Simulation summary

Task: estimate the DFT-r2SCAN result for Ag2BaO4Si (No. 23).
Answer: ρ 6.28 g cm⁻³, signed distance to the hull of all other phases (positive above) 64 meV/atom and atomization energy per atom 4.98 eV/atom

Task: estimate the DFT-HSE06 result for In2SeTe2 (No. 166).
Answer: calculated band gap E_g 0.0 eV

Experiment gives GaS (P63/mmc) a density of 3.8 g/cm³.
Task: estimate the DFT-r2SCAN result for β-GaS (P63/mmc).
Answer: ρ 3.75 g cm⁻³, signed distance to the hull of all other phases (positive above) -94 meV/atom and atomization energy per atom 3.67 eV/atom

Q: What does DFT-r2SCAN give for Al4V (No. 11) (spin-paired calculation)?
A: The V/N is 15 Å^3/atom.

Task: estimate the HSE06+D3 result for AsB2Sb (No. 122).
Answer: net magnetic moment μ 0.0 μB/atom

Q: What does DFT-r2SCAN give for CdF6Zn2(201) surface (No. 62)?
A: The surface energy per unit area is 0.6 J m-2.

Task: estimate the DFT-r2SCAN result for delafossite AgLuO2.
Answer: B_0 123 GPa

Task: estimate the DFT-r2SCAN result for β′-AlNi2Ti.
Answer: net magnetic moment μ 0.0 μB/atom

Q: What does DFT-r2SCAN give for Hf2NbWC4 (R-3m)?
A: The formation energy is -0.7 eV/atom.

Task: estimate the r2SCAN+U result for Al3Li3Mn2O8 (No. 166).
Answer: formation energy -2.7 eV/atom

Task: estimate the DFT-HSE06 result for CuNa2O4V (No. 31).
Answer: calculated direct band gap 3.13 eV

Q: What does DFT-r2SCAN give for AlNiSc(010) surface (No. 63) (spin-paired calculation)?
A: The surface energy per unit area is 1.6 J m-2.

Q: What does DFT-r2SCAN give for CaO7PbSb2 (No. 74)?
A: The formation energy is -1.9 eV/atom.

Task: estimate the DFT-r2SCAN result for Gd4NiHf2O12 (P-1).
Answer: maximum atomic magnetic moment μ_max 6.82 Bohr magnetons, μ_0M 0.00 T and energy of the lowest non-ferromagnetic order relative to the ferromagnetic state -3 meV per magnetic atom

Q: What does DFT-r2SCAN give for the (101) surface of Fe3Co2B3 (I-42m)?
A: The E_vac − E_F is 4.8 eV.

Q: What does DFT-r2SCAN give for Bi6CsHf15N12 (No. 162)?
A: The calculated band gap E_g is 0.0 eV.

Q: What does DFT-r2SCAN give for Rh3Al2Sn (P4/mmm)?
A: The B_0 is 194 GPa.

Task: estimate the DFT-r2SCAN result for Ga3Ge2Ni3 (No. 160).
Answer: B_0 125 GPa

Task: estimate the DFT-PBEsol result for La2O7Pt2(211) surface (No. 227).
Answer: surface energy per unit area 1.4 J m-2

Q: What does DFT-HSE06 give for Ba2Sr3CaSi2O10 (Pmc21)?
A: The V/N is 15 Å^3/atom.

Task: estimate the DFT-r2SCAN result for the (01-1) surface of NaBaAl3N4 (P-1) (remark: about 1.2 eV more on a face of like energy).
Answer: depth of the conduction band minimum below the vacuum level in semilocal DFT -0.69 eV and ionization potential (semilocal DFT) 2.46 eV

As measured, S2Sb2Se (alloy, Pnma) has a band gap of 1.42 eV (film, optical transmission).
Task: estimate the G0W0 with spin-orbit coupling result for S2Sb2Se (No. 166).
Answer: calculated band gap E_g 0.7 eV

Q: What does r2SCAN+U give for F4H8Ni9O12Zn (No. 10)?
A: The formation energy is -1.4 eV/atom.

Task: estimate the DFT-HSE06 result for Au8RuSb7F48 (P-1).
Answer: calculated band gap E_g 1.4 eV

Q: What does r2SCANh give for Ge15TeO32 (C2)?
A: The V/N is 9 Å^3/atom.

Task: estimate the DFT-r2SCAN result for LaRu4Th3 (No. 11) (spin-paired calculation).
Answer: formation energy -0.4 eV/atom

Task: estimate the r2SCAN+rVV10 result for GaLiMgTe3 (No. 122).
Answer: formation energy -0.8 eV/atom

Q: What does DFT-HSE06 give for F7GaTi (No. 74)?
A: The calculated direct band gap is 6.49 eV.

Task: estimate the DFT-r2SCAN result for Na4CuCl5 (C2/m).
Answer: formation energy -1.8 eV/atom

Q: What does RPBE give for Au2Co3HgSn2(001) surface (No. 69)?
A: The DFT (RPBE) adsorption energy for O* is 2.53 eV, the OOH adsorption energy (RPBE) is 4.42 eV and the ΔE_O* − ΔE_OOH* from RPBE is -1.89 eV.

Task: estimate the DFT-r2SCAN result for ThV26(211) surface (No. 229).
Answer: surface energy per unit area 2.4 J m-2

Task: estimate the DFT-r2SCAN result for Cu in an interstitial position (Cu_i) in Mg7N18Ti10 (No. 5) (remark: may include the filling of a band).
Answer: binding energy of a single interstitial Cu atom -0.27 eV